Pr2Co2SiC (Immm): calculated and measured properties

Volume: experiment: 18.31 Å³/atom (296 K, diffraction) | calculated: DFT (PBE) 18.13 Å³/atom; r2SCAN meta-GGA 18.07 Å³/atom